DFT results

compound & space group & case & lab value & method & remark & result \\
\hline
ordered In$_{0.5}$Ga$_{0.5}$P & No. 8 & - & - & DFT-PBE & - & bulk modulus 67 GPa \\
NbAg$_{3}$Se$_{4}$ & No. 215 & antimony-on-selenium substitution, substitution level 1/16 & - & DFT-PBEsol & - & calculated widest gap near the Fermi level 1.128 eV; calculated gap between filled and empty levels 0.000 eV \\
TiWC$_{2}$ & No. 187 & - & - & DFT-PBEsol & - & density of states within about 0.4 eV of the Fermi level 0.377 states/eV per atom \\
Ta$_{2}$NbO$_{6}$ & No. 164 & (10$\bar{1}$0) face, 12.6 Å thick film & - & DFT-PBE & - & density of states within about 0.2 eV of the Fermi level 0.293 states/eV per atom \\
Mn$_{2}$LaSi$_{2}$ & No. 139 & - & ordered moment 2.74 μB (for Mn, 4.2 K, neutron powder diffraction) & revPBE & - & density of states within about 0.2 eV of the Fermi level 0.622 states/eV per atom; spin polarisation near the Fermi level -22.87 %; largest spin moment on one atom 1.982 μB \\
ordered CaTe$_{0.75}$Se$_{0.25}$ & No. 221 & - & - & DFT-PBEsol & - & volume 29.9 Å³ per atom \\
ReMo$_{3}$S$_{5}$Se$_{3}$ & No. 6 & - & - & rev-vdW-DF2 & - & mean distance from Se to its 3 nearest neighbours 2.533 Å \\
CaCdMo2O8 & I-4 & - & - & DFT-HSE06 & - & calculated widest gap near the Fermi level 4.129 eV; calculated gap between filled and empty levels 4.129 eV \\
VGeSi & F222 & (110) surface, 8.2 Å film & - & DFT-r2SCAN & - & density of states within about 0.2 eV of the Fermi level 0.753 states/eV per atom \\
Al$_{4}$TeSeSO & - & nanosheet & - & DFT-r2SCAN & doubtful & ionization energy 4.77 eV \\
Sn$_{3}$N$_{4}$ & No. 220 & - & Sn3N4 (γ, spinel, Fd-3m): density 7.42 g/cm³ & DFT-PBEsol & - & lattice constant a 7.428 Å; density 6.679 g/cm³; mean distance to the nearest neighbour 2.058 Å; mean distance from Sn to its 4 nearest neighbours 2.058 Å \\
BN & No. 187 & neutral nitrogen vacancy (site 2 of 2), supercell of 48 atoms, under boron-rich conditions & - & rev-vdW-DF2 & - & formation energy 5.18 eV \\
ordered In$_{0.25}$Ga$_{0.75}$P & No. 156 & (11$\bar{2}$0) face, 9.9 Å thick film & - & SevenNet-0 (machine-learned potential) & - & surface energy 0.55 J/m² \\
Co$_{2}$VSi & No. 225 & (110) face, 4.0 Å thick film & - & DFT-PBE & - & surface energy 1.90 J/m² \\
MnLi$_{4}$Na$_{2}$Cl$_{8}$ & No. 139 & - & - & DFT (LDA) & - & magnetic moment 0.33 μB per atom \\
In$_{2}$GaPAs$_{2}$ & No. 119 & (100) face, 8.4 Å thick film & - & revPBE+D3 & - & electron affinity 3.92 eV \\
bcc W & - & (111) face, 7.3 Å thick film & work function 4.49 eV (bcc, (111) face, mean of 11 values, field emission) & r2SCAN+rVV10 & - & work function 4.42 eV \\
HfAsI & P3m1 & neutral Hf interstitial, under -1% of biaxial strain in the (0001) plane (on the ordered crystal's own axes), 27-atom cell & - & PBE+D3(BJ) & - & largest shift of a host atom 0.197 Å \\
tetragonal ZrO$_{2}$ & - & (100) face, 9.0 Å thick film & ZrO2 (phase not stated): electron affinity 2.07 eV & DFT-PBEsol & - & electron affinity 2.12 eV \\
Cd$_{2}$Th & No. 191 & (11$\bar{2}$0) face, 15.1 Å thick film & - & r2SCAN+SOC & - & work function 3.95 eV \\
BiK$_{2}$SbTe$_{4}$ & No. 12 & (010) face, 8.9 Å thick film & - & SevenNet-l3i5 (machine-learned potential) & - & surface energy 0.16 J/m² \\
Si$_{3}$CO$_{8}$ & No. 5 & - & - & DFT-PBEsol & - & longitudinal speed of sound in a polycrystal 6.112 km/s; transverse speed of sound in a polycrystal 4.327 km/s; elastic Debye temperature 615.0 K \\
PbMg$_{5}$ & No. 189 & - & - & DFT (LDA) & doubtful & density of states within about 0.2 eV of the Fermi level 0.404 states/eV per atom \\
SnSiGeO$_{6}$ & No. 1 & neutral oxygen vacancy (site 1 of 6), vs. pure elements, 27 atoms/cell & - & DFT-PBEsol & - & formation energy 3.60 eV \\
ordered Sc$_{0.75}$In$_{0.25}$N & No. 166 & neutral indium vacancy, 32 atoms per supercell & - & DFT-PBEsol & - & mean outward shift of the defect site's first shell of neighbours 0.098 Å; largest shift of a host atom 0.102 Å \\
hexagonal InN & - & (10$\bar{1}$0) face, 6.1 Å thick film & - & DFT-PBEsol & - & ionization energy 5.24 eV \\
TiZrSeS$_{5}$ & No. 6 & nanosheet, 1 monolayer & - & PET-OMAD-S+D3(BJ) (machine-learned potential) & - & formation energy -1.19 eV per atom \\
Heusler Co2MnGa & Fm-3m & neutral Ga-on-Co antisite, 32-atom cell & - & DFT-PBEsol & - & mean outward shift of the defect site's first shell of neighbours 0.059 Å; largest shift of a host atom 0.082 Å \\
LaCo2Ge2 & I4/mmm & (101) surface, 11.4 Å film & - & DFT-r2SCAN & doubtful: it includes the strain energy of another functional's geometry & surface energy 1.50 J/m² \\
NiAs-type PtSn & P63/mmc & - & - & DFT-r2SCAN & - & density of states within about 0.2 eV of the Fermi level 0.348 states/eV per atom; mean Fermi velocity 10.30 10⁵ m/s \\
Ga$_{2}$ZnLi$_{2}$Na$_{4}$ & No. 8 & - & - & DFT-PBEsol & - & volume 23.3 Å³ per atom \\
ZnGeN2 & P21/c & (010) surface, 6.4 Å film & bulk ZnGeN2 (Pna21): band gap 3.3 eV (approximate value) & HSE06@PBE & - & calculated band gap 2.86 eV \\